How well do first-principles methods describe Nd5Co19B6 (P6/mmm)?

### Lattice constant c
| source | value | notes |
|---|---|---|
| experiment | 16.723 Å | 298 K |
| experiment | 16.555 Å | 298 K |
| experiment | 16.652 Å | diffraction |
| GGA-PBE | 16.54 Å | calculated |

### Volume
| source | value | notes |
|---|---|---|
| experiment | 12.66 Å³/atom | diffraction |
| GGA-PBE | 12.5 Å³/atom | calculated |
| r2SCAN meta-GGA | 12.46 Å³/atom | calculated |

### Lattice constant a
| source | value | notes |
|---|---|---|
| experiment | 5.133 Å | - |
| experiment | 5.122 Å | 298 K |
| GGA-PBE | 5.116 Å | calculated |